DFT results

PET-MAD-S 1.6 (machine-learned potential) predicts that half-Heusler CuMgSb ((001) plane strained biaxially by +0.75%) has an E$_{strained}$ − E$_{unstrained}$ of 0.777 meV/atom and a mean in-plane stress σ$_{∥}$ (positive = tensile) of 0.841 GPa.
PET-OMAD-S (machine-learned potential) predicts that cubic NaBaTiBiO6 [F-43m] (under uniaxial strain of -2% in the [001] direction) has an E$_{strained}$ − E$_{unstrained}$ of 4.321 meV/atom and a uniaxial stress σ (positive in tension) of -5.415 GPa.
DFT-PBE gives tetragonal TiPbO$_{2}$Se [P4/mmm] (remark: without LO-TO splitting) a highest Γ-point phonon frequency of 357 cm-1.
DFT (LDA) gives Na4SnS4 [P-421c] (-2% uniaxial strain along [110]) an electron band mass of 0.28 mₑ.
DFT (LDA) gives rhombohedral TiHfPb$_{2}$O$_{6}$ [R3m] an electron band mass of 1.19 mₑ.
In the lab, unstrained MoN (P63mc) shows a band gap of 0 eV (a metal, no gap). r²SCAN+D3(BJ)+SOC predicts that delta-MoN [P63mc] (+2.25% biaxial strain in the (0001) plane) has a computed E$_{g}$ of 0.0 eV.
DFT-PBE predicts that a sheet of Mo2SeTe3 has a unit-cell edge length a of 3.487 Å, a unit cell dimension b of 6.034 Å, an average nearest-neighbour interatomic distance of 2.638 Å, a thickness t measured between outermost atomic centres of 3.688 Å, a shortest Te–X distance (X in the first shell) of 2.720 Å and a longest Te–X distance (X = first-shell neighbor) of 2.736 Å.
DFT-PBEsol predicts that Y2AuCuSb4 [P-4m2] (+2% biaxial strain in the (001) plane) has a strain component in the direction normal to (001) of -2.477 %.
rSCAN gives CrB-type NiB a density of electronic states g(E) within roughly 0.2 eV on either side of the Fermi level of 0.262 states/eV per atom and an average band velocity magnitude at E$_{F}$ of 5.224 10⁵ m/s.
DFT-r2SCAN gives tetragonal Ag$_{2}$Y [I4/mmm] (strained +1.5% in shear between [110] and [001]) a density of electronic states g(E) within roughly 0.2 eV on either side of the Fermi level of 0.384 states/eV per atom, an average band velocity magnitude at E$_{F}$ of 6.022 10⁵ m/s, an E$_{strained}$ − E$_{unstrained}$ of 0.443 meV/atom and a σ$_{shear}$ of 0.461 GPa.
When AlMn (τ, P4/mmm) is measured, the ordered moment is 1.94 μB (for Mn). DFT-PBE predicts that τ-AlMn has a density of electronic states g(E) within roughly 0.2 eV on either side of the Fermi level of 0.544 states/eV per atom, an average band velocity magnitude at E$_{F}$ of 4.595 10⁵ m/s, a spin polarisation near the Fermi level of -39.39 %, a largest on-site spin moment of 2.405 μB, a Drude plasma energy ħω_p averaged over directions of 5.524 eV and an ab-plane unscreened plasma frequency of 4.929 eV.
DFT-PBEsol gives Cu3InAlO6 [R3m] a net magnetic moment μ of 0.2 Bohr magnetons per atom.
DFT-PBEsol predicts that cubic HfZrCa$_{2}$O$_{6}$ [Fm$\bar{3}$m] (constrained to the Sr$_{2}$ZrHfO$_{6}$ lattice) has an electron band mass of 0.51 mₑ.
revPBE predicts that orthorhombic VTiSi$_{4}$ [F222] ((100) plane strained biaxially by -3.6%) has a density of electronic states g(E) within roughly 0.2 eV on either side of the Fermi level of 0.280 states/eV per atom.
DFT-r2SCAN predicts that ZnSiCl6 [P3] (remark: doubtful) has a hole effective mass m$_{h}$* harmonically averaged over directions of 1.244 mₑ.
optB88-vdW gives tetragonal NbAlO$_{4}$ [P$\bar{4}$m2] (P = 8 GPa) a volume per atom of 10 A^3/atom.
DFT-PBEsol gives Sn2Si3Ge5 [I-4m2] (-1.2% biaxial strain in the (001) plane) a volume per atom of 24 A^3/atom.
DFT-HSE06 gives cubic ordered Ge$_{0.125}$Si$_{0.875}$ [P$\bar{4}$3m] a computed E$_{g}$ of 1.0 eV.
DFT-r2SCAN predicts that orthorhombic TaSiCSn [Pmm2] (P = 10 GPa) has a longest Ta–X distance (X = first-shell neighbor) of 2.988 Å and a dilatation ΔV/V of -6.699 %.
DFT-PBE predicts that CuAu-ordered CuInS2 [P-4m2] (-2% uniaxial strain along [100]) has an E$_{strained}$ − E$_{unstrained}$ of 1.897 meV/atom and a uniaxial stress σ (positive in tension) of -1.462 GPa.
DFT-PBE predicts that rhombohedral Sc$_{2}$BiTiO$_{6}$ [R32] (remark: doubtful) has a density of electronic states g(E) within roughly 0.2 eV on either side of the Fermi level of 0.272 states/eV per atom and a spin polarisation near the Fermi level of 21.06 %.
Measurements on TaGaO4 (P2/c) find a band gap of 4.61 eV (powder, diffuse reflectance). HSE06@PBE gives orthorhombic TaGaO$_{4}$ [Cmc2$_{1}$] a computed E$_{g}$ of 3.9 eV.
DFT-PBE gives orthorhombic VTiSi$_{2}$ [Cmmm] (remark: doubtful) an average band velocity magnitude at E$_{F}$ of 3.334 10⁵ m/s.
LAK gives InGa3AlP5 [R3m] an electron band mass of 0.34 mₑ.
TPSS predicts that TiNbGe2Si2 [F222] has a volume per atom of 15 A^3/atom.
DFT-PBEsol gives a freestanding sheet of HfWS$_{3}$Se a computed E$_{g}$ of 0.0 eV.
LDA+SOC gives 1T-TiSe2 [P-3m1] (-3.6% biaxial strain in the (0001) plane, other dimensions held) a density of electronic states g(E) within roughly 0.2 eV on either side of the Fermi level of 0.350 states/eV per atom and an average band velocity magnitude at E$_{F}$ of 4.953 10⁵ m/s.
PBE+D3(BJ) predicts that trigonal ordered MoS$_{0.25}$Se$_{1.75}$ [P3m1] ((0001) plane strained biaxially by -0.5%) has a hole effective mass m$_{h}$* harmonically averaged over directions of 1.155 mₑ, an E$_{strained}$ − E$_{unstrained}$ of 0.785 meV/atom and a mean in-plane stress σ$_{∥}$ (positive = tensile) of -1.162 GPa.
DFT-r2SCAN gives rhombohedral NbZrN$_{2}$ [R$\bar{3}$m] a calculated density of 7.750 g/cm³, an average nearest-neighbour interatomic distance of 2.245 Å, a unit-cell edge length a of 3.187 Å, a unit-cell edge length c of 15.51 Å and a ⟨d⟩ from the Nb site to its 6 NNs of 2.242 Å.
PBE+D3(BJ) gives monoclinic ordered SnS$_{0.75}$Se$_{1.25}$ [Cm] ((100) plane strained biaxially by -2%) a unit-cell edge length a of 25.07 Å, a unit cell dimension b of 3.703 Å, a unit-cell edge length c of 6.402 Å, a calculated density of 5.571 g/cm³, an average nearest-neighbour interatomic distance of 2.629 Å and a shortest Sn–X distance (X in the first shell) of 2.578 Å.
DFT-r2SCAN predicts that orthorhombic TaPbGe$_{2}$ [Pmm2] (remark: doubtful: it includes the strain energy of another functional's geometry) has a formation energy from the elements of 0.7 eV/atom.
DFT-PBEsol predicts that tetragonal AlGaScN$_{3}$ [I4mm] ((001) plane strained biaxially by -1%) (remark: doubtful) has a mean clamped-ion dielectric constant of 10.47 and a long-wavelength refractive index n$_{∞}$ averaged over polarisation directions of 3.235.